DFT results

According to DFT-PBEsol, VMoC (space group I-4m2) has a lattice constant a of 4.155 Å, a lattice constant c of 8.065 Å, a density of 7.582 g/cm³, a mean distance to the nearest neighbour of 1.994 Å and a shortest distance between two atoms of 1.993 Å.

At the rev-vdW-DF2 level, Nb at the Mo position (Nb_Mo) (next to 3 Se and 3 Te) in MoSeTe (space group P-6m2) (25% Nb) shows a lattice constant a of 3.451 Å, a lattice constant c of 27.00 Å, a mean distance from the doped site to its 6 nearest neighbours of 2.690 Å and a change in volume per atom of 1.547 %.

According to DFT-r2SCAN, Nb3Ir (space group Pm-3n) has a lattice constant a of 5.147 Å. When it is measured, a = 5.135 Å (A15).

According to DFT-PBEsol, Cu at the Zn position (Cu_Zn) in YPtZn (space group I4mm) (11.1% Cu) has a lattice constant a of 3.524 Å, a lattice constant c of 8.947 Å, a mean distance from the doped site to its 14 nearest neighbours of 3.101 Å and a change in volume per atom of -0.494 %.

According to DFT-PBE, Tl substituting for Cs in vacancy-ordered double perovskite Cs2TeCl6 (space group Fm-3m) (1 in 8) has a lattice constant a of 10.75 Å, a mean distance from the doped site to its 12 nearest neighbours of 3.732 Å and a change in volume per atom of -1.650 %.

According to r2SCAN+D3(BJ), TaCl2I2 (space group Immm) has a lattice constant a of 7.511 Å, a lattice constant b of 8.206 Å and a lattice constant c of 9.848 Å. Measurements on TaCl2I2 (Immm) find a = 7.485 Å (single crystal, 295 K, single-crystal X-ray diffraction, on the paper's own axes).

At the DFT-r2SCAN level, Hf substituting for Nb in double perovskite Ba2ScNbO6 (space group Fm-3m) (1 in 4) shows a lattice constant a of 8.275 Å, a mean distance from the doped site to its 6 nearest neighbours of 2.069 Å and a change in volume per atom of 1.105 %.

At the DFT-r2SCAN level, wurtzite-stannite Cu2MnGeS4 shows a lattice constant a of 7.569 Å, a lattice constant b of 6.466 Å, a lattice constant c of 6.216 Å, a density of 4.180 g/cm³, a mean distance to the nearest neighbour of 2.274 Å and a mean distance from Ge to its 4 nearest neighbours of 2.246 Å. Experiment gives Cu2MnGeS4 (Pmn21) a = 7.616, b = 6.513, c = 6.23 Å (polycrystal, on the paper's own axes) and a density of 4.11 g/cm³ (orthorhombic, X-ray density).

According to DFT-r2SCAN, ordered HfSn0.5Ge0.5O4 (space group Cmmm) has a lattice constant a of 6.636 Å, a lattice constant b of 6.700 Å and a lattice constant c of 6.247 Å.

At the DFT-PBE level, O at the N position (O_N) (site 3 of 4) in Sc4In3N7 (space group C2/m) (1 in 14) shows a lattice constant a of 10.30 Å, a lattice constant b of 4.585 Å, a lattice constant c of 7.292 Å, a mean distance from the doped site to its 6 nearest neighbours of 2.354 Å and a change in volume per atom of 0.132 %.

At the DFT-PBE level, Au at the Ni position (Au_Ni) (site 1 of 4) in ordered CoNiSi0.5Ge0.5 (space group Pm) (12.5% Au) shows a lattice constant a of 5.124 Å, a lattice constant b of 3.776 Å, a lattice constant c of 7.255 Å, a mean distance from the doped site to its 13 nearest neighbours of 2.685 Å and a change in volume per atom of 3.350 %.

At the DFT-r2SCAN level, As at the Se position (As_Se) (site 3 of 4) in ordered ZnS0.25Se0.75 (space group Cm) (8.33% As) shows a lattice constant a of 13.74 Å, a lattice constant b of 7.852 Å, a lattice constant c of 6.881 Å, a mean distance from the doped site to its 4 nearest neighbours of 2.402 Å and a change in volume per atom of -0.152 %.